{"formula": "monoclinic AlGa11", "sg": "#8", "xc": "PET-OMAD-S (machine-learned potential)", "volume per atom [Å3/atom]": 21}
{"formula": "orthorhombic GeHf3C3Sn", "sg": "#38", "xc": "r²SCAN", "volume per atom [Å3/atom]": 19}
{"formula": "orthorhombic InS (indium(II) sulfide)", "sg": "#58", "xc": "vdW-DF2", "volume per atom [Å3/atom]": 28, "experiment": "volume = 23.29 Å³/atom (diffraction)"}
{"formula": "hexagonal AgCl (silver monochloride)", "sg": "#194", "xc": "WC", "volume per atom [Å3/atom]": 20, "experiment": "AgCl (Fm-3m): volume = 21.33 Å³/atom (diffraction)"}
{"formula": "monoclinic Cu2SbPS8", "sg": "#5", "xc": "DFT-LDA", "volume per atom [Å3/atom]": 22}
{"formula": "tetragonal Mo2Ag2Cu", "sg": "#107", "xc": "GGA-PBEsol", "volume per atom [Å3/atom]": 15}
{"formula": "trigonal RbNaAg2Te2", "sg": "#164", "xc": "r²SCAN", "volume per atom [Å3/atom]": 30}
{"formula": "tetragonal LaScCu2O2Te2", "sg": "#99", "xc": "GGA-PBEsol", "volume per atom [Å3/atom]": 18}
{"formula": "tetragonal PdIr7Si4", "sg": "#121", "xc": "HSE", "volume per atom [Å3/atom]": 15}
{"formula": "hexagonal LiAuGe2", "sg": "#187", "xc": "GGA-PBEsol", "volume per atom [Å3/atom]": 31}
{"formula": "tetragonal SrMgPdGe2", "sg": "#119", "xc": "PET-OMat-S (machine-learned potential)", "volume per atom [Å3/atom]": 21}
{"formula": "orthorhombic WTaAl2", "sg": "#65", "xc": "BEEF-vdW", "volume per atom [Å3/atom]": 16}
{"formula": "triclinic SrCaSb4", "sg": "#2", "xc": "vdW-DF-cx", "volume per atom [Å3/atom]": 30}
{"formula": "tetragonal TiAu4", "sg": "#87", "xc": "AM05", "volume per atom [Å3/atom]": 16}
{"formula": "triclinic ScAsS4", "sg": "#2", "xc": "MACE-MPA-0+D3(BJ) (machine-learned potential)", "volume per atom [Å3/atom]": 22}
{"formula": "hexagonal NbIrCo", "sg": "#194", "case": "pressurized to 8 GPa", "xc": "TM", "volume per atom [Å3/atom]": 13}
{"formula": "trigonal BeZn2Te3", "sg": "#156", "xc": "LDA+U", "volume per atom [Å3/atom]": 25}
{"formula": "rock-salt CaO", "sg": "Fm-3m", "xc": "rev-vdW-DF2", "volume per atom [Å3/atom]": 14, "experiment": "volume = 13.97 Å³/atom (293 K, diffraction)"}
{"formula": "trigonal Na3IF2", "sg": "#164", "xc": "PET-MAD-S 1.6 (machine-learned potential)", "volume per atom [Å3/atom]": 18}
{"formula": "trigonal RbAlAsH", "sg": "#156", "xc": "MS2", "volume per atom [Å3/atom]": 23}
{"formula": "orthorhombic LaCuS2", "sg": "#51", "xc": "MACE-MPA-0 (machine-learned potential)", "volume per atom [Å3/atom]": 25, "experiment": "LaCuS2 (P21/c): volume = 20.70 Å³/atom (diffraction)"}
{"formula": "orthorhombic SiH3Br (monobromosilane)", "sg": "#31", "xc": "HSE06+D3", "volume per atom [Å3/atom]": 20}
{"formula": "hexagonal BaNiZn", "sg": "#187", "xc": "PET-OMat-S (machine-learned potential)", "volume per atom [Å3/atom]": 25}
{"formula": "NbMoCr2C2", "sg": "P4mm", "xc": "HSE", "volume per atom [Å3/atom]": 11}
{"formula": "hexagonal Cu6ZnAl", "sg": "#187", "xc": "PET-OMAD-S (machine-learned potential)", "volume per atom [Å3/atom]": 12}
{"formula": "tetragonal Ti3Mo2Pt", "sg": "#123", "xc": "optPBE-vdW", "volume per atom [Å3/atom]": 16}
{"formula": "orthorhombic Ta2W2Ru", "sg": "#69", "xc": "r²SCAN+D3(BJ)-ATM", "volume per atom [Å3/atom]": 16}
{"formula": "B1 aluminium nitride", "case": "(001) biaxial strain, ε = -3.6%", "xc": "mBEEF", "volume per atom [Å3/atom]": 8, "experiment": "unstrained AlN (P63mc): volume = 10.43 Å³/atom (diffraction)"}
{"formula": "tetragonal GaAl4P5", "sg": "#82", "case": "(110) biaxial strain, ε = -0.5%", "xc": "PET-MAD-S 1.6 (machine-learned potential)", "volume per atom [Å3/atom]": 20}
{"formula": "tetragonal ScNbV2P2", "sg": "#107", "xc": "r²SCAN+SOC", "volume per atom [Å3/atom]": 15}
{"formula": "monoclinic Ta5Si", "sg": "#10", "xc": "GGA-PBEsol", "volume per atom [Å3/atom]": 17}
{"formula": "monoclinic SrH2Se2", "sg": "#12", "xc": "rev-vdW-DF2", "volume per atom [Å3/atom]": 25}